First-principles data

| Compound | Space group | System | observed | Theory | Remark | Result |
|---|---|---|---|---|---|---|
| monoclinic Al4Fe2Be5 | C2/m | -3.6% biaxial strain in the (001) plane | - | SevenNet-l3i5 (machine-learned potential) | - | energy relative to the unstrained cell 24.56 meV/atom; mean in-plane stress, positive in tension -10.46 GPa |
| ordered MoSe0.5S1.5 | - | sheet, -2.4% uniaxial strain along a shortest lattice vector | - | GFN1-xTB (tight binding) | - | hole mass (harmonic mean over directions) 1.437 m_e; energy relative to the unstrained cell 4.662 meV/atom; uniaxial stress, positive in tension -2.045 N/m |
| cubic PbAg | Pm-3m | - | - | PBE | - | volume 24 Å³ per atom |
| hexagonal ReWS2Se2 | P-6m2 | +1.6% biaxial strain in the (11-20) plane | - | PBE+D3(BJ) | - | computed band gap 0.0 eV |
| trigonal Sn2TiC3 | P3m1 | - | - | MACE-MPA-0 (machine-learned potential) | - | volume 15 Å³ per atom |
| Pb2SSe | R-3m | - | PbS0.5Se0.5 (alloy, Fm-3m): band gap = 0.33 eV (300 K) | GW (G₀W₀@PBEsol) | - | computed smallest direct gap 0.627 eV |
| monoclinic MgCaCl4 | P2/m | - | - | PBE+D3(BJ) | - | energy relative to the P-3m1 order -14.11 meV/atom |
| hexagonal ReTiS2Se2 | P-6m2 | -2.25% biaxial strain in the (0001) plane, other dimensions held | - | PBE+D3(BJ) | doubtful | net magnetic moment 0.0 μB per atom |
| trigonal GeSn5 | P3m1 | -1.5% uniaxial strain along [0001] | - | PBEsol | - | volume 33 Å³ per atom |
| rhombohedral ordered Sc0.5In0.5N | R-3m | at 6 GPa | - | HSEsol | - | computed smallest direct gap 3.722 eV |
| Hg8SeS4Te3 | Cmm2 | on the lattice of In8SeS4Te3 | - | PBEsol | - | density of states within about 0.4 eV of the Fermi level 0.462 states/eV per atom |
| YGe2SbTe5 | P3m1 | +1.5% biaxial strain in the (0001) plane | - | HSE06@PBE | - | computed smallest direct gap 0.771 eV |
| cubic Sn5C3 | P-43m | - | - | PBEsol | - | density of states within about 0.2 eV of the Fermi level 0.261 states/eV per atom; shear modulus (Hill average) 36.36 GPa; Young's modulus (Hill average) 96.08 GPa; elastic constant C11 128.1 GPa; elastic constant C12 70.37 GPa; elastic constant C44 42.43 GPa |
| SnSi7C8 | Pm | - | - | PET-OMAD-S (machine-learned potential) | - | volume 11 Å³ per atom |
| tetragonal TaTe4 | P4/mcc | - | - | PBEsol | - | lowest optical phonon at the zone centre (negative if imaginary) 53.35 cm⁻¹ |
| rhombohedral HgPbTe2 | R-3m | - | - | r2SCAN | - | lattice constant a 4.481 Å; lattice constant c 21.69 Å; density 8.758 g/cm³; mean distance to the nearest neighbour 3.126 Å; shortest distance from Hg to its first shell of neighbours 3.096 Å; longest distance from Hg to its first shell of neighbours 3.096 Å |